scandium oxide (Sc₂O₃) (R3̄c, #167)
functional: rigid-ion Morse (force field)
volume: 11.7 Å³ per atom
measured: Sc2O3 (Ia-3): volume = 11.80 Å³/atom (diffraction)

ordered In₀.₄Ga₀.₄Al₀.₂Sb (Cm, #8)
functional: MACE-MPA-0 (machine-learned potential)
volume: 32.2 Å³ per atom

C₂N₂Nb₃Zr (P3m1, #156)
functional: PET-OMat-S (machine-learned potential)
volume: 11.4 Å³ per atom

MgSnSiO5 (Amm2)
functional: r²SCAN
volume: 11.1 Å³ per atom

AlNbO4 (Pbcn)
functional: PBEsol
volume: 10.0 Å³ per atom

Ni-Cu compound Ni₂Cu₃ (C2/m, #12)
functional: EAM (force field)
volume: 11.6 Å³ per atom

tin selenide (SnSe₂) (Fd3̄m, #227)
functional: PBE
volume: 28.0 Å³ per atom
measured: SnSe2 (P-3m1): volume = 25.64 Å³/atom (diffraction)

high quartz (O₂Si)
functional: rigid-ion Morse (force field)
volume: 13.8 Å³ per atom
measured: volume = 13.23 Å³/atom (diffraction)

ordered HfSnTe₀.₅S₁.₅Se₂ (P1, #1)
functional: PBE
volume: 34.5 Å³ per atom

Nb-Cd compound NbCd₃ (Pm3̄m, #221)
functional: PBEsol
volume: 18.9 Å³ per atom
measured: volume = 18.72 Å³/atom (diffraction)

K4Mg4SbAs3 (I4mm)
functional: PBEsol
volume: 27.7 Å³ per atom

C₃GeSiSn₃ (R3m, #160)
functional: PET-OMat-S (machine-learned potential)
volume: 17.5 Å³ per atom